Calculated properties

## La2YLuO6 [No. 6]
B3LYP results
calculated band gap: 5.6 eV

## β-MnO2
DFT-PBEsol results
remark: not the ground state; doubtful
density of states within about 0.2 eV of the Fermi level: 0.180 states/eV per atom
spin polarisation near the Fermi level: 35.45 %

## Cd7Si [No. 123], uniaxial strain ε = -0.5% along [001]
DFT-PBEsol results
density of states within about 0.2 eV of the Fermi level: 0.348 states/eV per atom
uniaxial stress, positive in tension: -0.354 GPa

## KNa2SbBr6 [No. 83]
PET-MAD-S 1.6 (machine-learned potential) results
remark: without LO-TO splitting
highest zone-center phonon frequency: 281 cm⁻¹

## ilmenite-type LiNbO3 [No. 148], at 4 GPa
DFT-PBEsol results
change in volume: -4.317 %

## BAlAsSb [No. 160]
PET-OMat-S (machine-learned potential) results
volume: 21 Å³ per atom

## MoTe2, nanosheet
DFT-PBEsol results
calculated smallest direct gap: 1.204 eV

## InBP2 [No. 164]
DFT-r2SCAN results
density: 4.514 g/cm³
mean distance to the nearest neighbour: 2.363 Å
lattice constant a: 3.173 Å
lattice constant c: 15.83 Å
mean distance from the In site to its 6 nearest neighbours: 3.073 Å

## Pb2HfTiO6 [No. 123], at 1.5 GPa
DFT-PBEsol results
lattice constant a: 4.024 Å
lattice constant c: 7.964 Å
density: 9.486 g/cm³
mean distance to the nearest neighbour: 2.132 Å
shortest distance from Pb to its first shell of neighbours: 2.766 Å
longest distance from Pb to its first shell of neighbours: 2.897 Å

## HfSi5N8 [No. 82]
PBE0@PBE results
calculated band gap: 5.4 eV

## Te [No. 26]
DFT-PBEsol results
remark: doubtful
density of states within about 0.2 eV of the Fermi level: 0.545 states/eV per atom
mean Fermi velocity: 12.12 10⁵ m/s

## TiReS4 [P-6m2], on the lattice of WReS4
DFT-PBE results
net magnetic moment: 0.1 μB per atom

## CdZnSSe [No. 156], -0.75% biaxial strain parallel to (0001)
PET-MAD-S 1.6 (machine-learned potential) results
energy relative to the unstrained cell: 0.891 meV/atom
mean in-plane stress, positive in tension: -0.790 GPa

## GeScSbTe4 [No. 160], (0001)-plane biaxial strain: +1.6%, cell clamped out of plane
rev-vdW-DF2 results
energy relative to the unstrained cell: 4.140 meV/atom
mean in-plane stress, positive in tension: 1.391 GPa

## Sc2GaAl2Sb5 [No. 44]
SevenNet-0 (machine-learned potential) results
formation energy: -0.3 eV per atom

## LiFePO4 [No. 148], +1.5% biaxial strain parallel to (0001)
DFT-PBEsol results
remark: not the ground state
largest spin moment on one atom: 3.396 μB
experimental value: unstrained LiFePO4 (olivine, Pnma): ordered moment = 3.8 μB (for Fe, neutron diffraction)

## berlinite (AlPO4) [P3121], at 15 GPa
DFT-PBE results
mean electron effective mass: 0.46 electron masses

## ScBN2 [No. 12], -1.2% biaxial strain parallel to (001)
SevenNet-l3i5 (machine-learned potential) results
volume: 10 Å³ per atom

## In3GaP3As [No. 25]
DFT-PBE results
volume: 26 Å³ per atom

## TiN [No. 225], in the HfN lattice
PET-MAD-S 1.6 (machine-learned potential) results
shear modulus (Hill average): 94.84 GPa
Young's modulus (Hill average): 222.3 GPa
elastic constant C11: 202.3 GPa
elastic constant C12: 68.37 GPa
elastic constant C44: 119.7 GPa
Poisson's ratio (Hill average): 0.172
experimental value: unstrained TiN (NaCl type, Fm-3m): Young's modulus = 390 GPa; unstrained TiN (cubic, Fm-3m): shear modulus = 192 GPa, Poisson's ratio = 0.19

## Ti3NiSi8 [Cmmm], on the lattice of Co3NiSi8
DFT-PBE results
density of states within about 0.4 eV of the Fermi level: 0.480 states/eV per atom

## ordered Ge0.3Si0.7 [No. 8], -1% biaxial strain parallel to (100)
DFT-PBE results
volume: 21 Å³ per atom

## Au [Fm-3m]
SCAN results
bulk modulus: 168 GPa
experimental value: bulk modulus = 166 GPa (298 K)

## Mn3IrN [No. 221], +1% biaxial strain parallel to (001)
LAK results
remark: doubtful
density of states within about 0.2 eV of the Fermi level: 1.289 states/eV per atom

## Cd2ZnTe3 [Cmc21], -1% biaxial strain in the (010) plane
SevenNet-0 (machine-learned potential) results
energy relative to the unstrained cell: 1.035 meV/atom
mean in-plane stress, positive in tension: -0.477 GPa

## CsCl [No. 216]
DFT-PBEsol results
energy relative to the rocksalt structure: 100.2 meV/atom

## AgNSe3 [R3c]
DFT-PBE results
remark: doubtful: it relaxed to a cell whose proportions differ from the given one's by over 8%; without LO-TO splitting
highest zone-center phonon frequency: 589 cm⁻¹

## rock-salt ThS
DFT-PBEsol results
volume: 23 Å³ per atom
experimental value: volume = 22.80 Å³/atom (diffraction)

## CsTlCl2 [No. 164]
PET-MAD-S 1.6 (machine-learned potential) results
shear modulus (Hill average): 6.57 GPa
Young's modulus (Hill average): 17.50 GPa
elastic constant C11: 21.81 GPa
elastic constant C12: 13.88 GPa
elastic constant C13: 13.85 GPa
elastic constant C33: 30.88 GPa

## NbSiC2 [P63mc]
DFT (LDA) results
calculated band gap: 0.0 eV

## GaTe [No. 194]
DFT (LDA) results
volume: 29 Å³ per atom
experimental value: GaTe (C2/m): volume = 29.94 Å³/atom (diffraction)

## RuPdIr2Ge4 [No. 6]
DFT-PBEsol results
density of states within about 0.2 eV of the Fermi level: 0.394 states/eV per atom